DFT results

1. In2 S1 Se1 (#187): SevenNet-0+D3(BJ) (machine-learned potential) formation energy -0.55 eV/atom
2. MgZn5S6 (Cm), +1% uniaxial strain along [001]: PET-MAD-S 1.6+D3(BJ) (machine-learned potential) volume 19.9 Å³/atom
3. InP (indium phosphide), [110] axis strained uniaxially by -0.75%: GLLB-SC theoretical smallest direct gap 1.341 eV [measured: unstrained InP (cubic (-43m), F-43m): band gap = 1.35 eV]
4. L11 NiCu (#166): DFT (PBEsol) (remark: doubtful) density of states within about 0.2 eV of the Fermi level 0.860 states/eV per atom
5. InGaAl2N4 (Pm): DFT (PBEsol) theoretical band gap 1.52 eV
6. K2 Pb1 Si1 Te4 (#12), ε_biax = -1.5% in the (001) plane: MACE-MPA-0 (machine-learned potential) volume 33.4 Å³/atom
7. WMoN2 (P-3m1), at 8 GPa: PET-OMAD-S (machine-learned potential) volume 9.7 Å³/atom
8. Al1 Fe1 La2 O6 (#225): DFT (PBE) magnetic moment 0.47 μB/atom
9. Li₃N (lithium nitride) (#191), [0001] axis strained uniaxially by -0.5%: BLYP volume 11.1 Å³/atom [measured: unstrained Li3N (P6/mmm): volume = 11.36 Å³/atom (diffraction)]
10. rock-salt cesium bromide: WC volume 46.3 Å³/atom
11. C2 Hf3 N5 Zr4 (#107): PET-MAD-S 1.6 (machine-learned potential) lowest optical phonon at the zone centre (negative if imaginary) 61.74 cm⁻¹
12. ScNbSi (Fmmm), +0.75% shear strain between [001] and [010]: DFT (PBEsol) density of states within about 0.2 eV of the Fermi level 0.601 states/eV per atom, energy relative to the unstrained cell 0.218 meV/atom, shear stress 0.538 GPa